DFT-PBEsol run on monoclinic barium carbonate finished: volume = 15 Å³ per atom [lab value: BaCO3 (Pnma): volume = 15.23 Å³/atom (diffraction)]
DFT (r2SCAN) run on TaB3 [C2/m, No. 12], at the lattice parameters of VB3 finished: electron-phonon coupling constant λ = 0.156, electrons' mean free path at 300 K = 41.65 nm
DFT-PBEsol run on PbSb2SnO6 [R3] (remark: without LO-TO splitting) finished: top optical phonon = 666 cm⁻¹
optB88-vdW run on BaAuZnIn [R3m, No. 160] finished: lowest optical phonon at the zone centre (negative if imaginary) = 54.73 cm⁻¹
DFT (r2SCAN) run on wurtz-stannite Cu2CdSiS4, at a pressure of 5 GPa finished: static permittivity = 9
DFT (r2SCAN) run on BeCdSi2P4 [I-4, No. 82], at the lattice parameters of BeZnSi2P4 finished: mean distance to the nearest neighbour = 2.215 Å, mean distance from the Cd site to its 4 nearest neighbours = 2.451 Å
DFT (r2SCAN) run on Cu2HgSnSe3Te [Cm, No. 8], ε_biax = -0.5% in the (010) plane (remark: without LO-TO splitting) finished: top optical phonon = 222 cm⁻¹
PET-OMAD-S (machine-learned potential) run on Ba3Al2MoO9 [P-3m1, No. 164] finished: volume = 12 Å³ per atom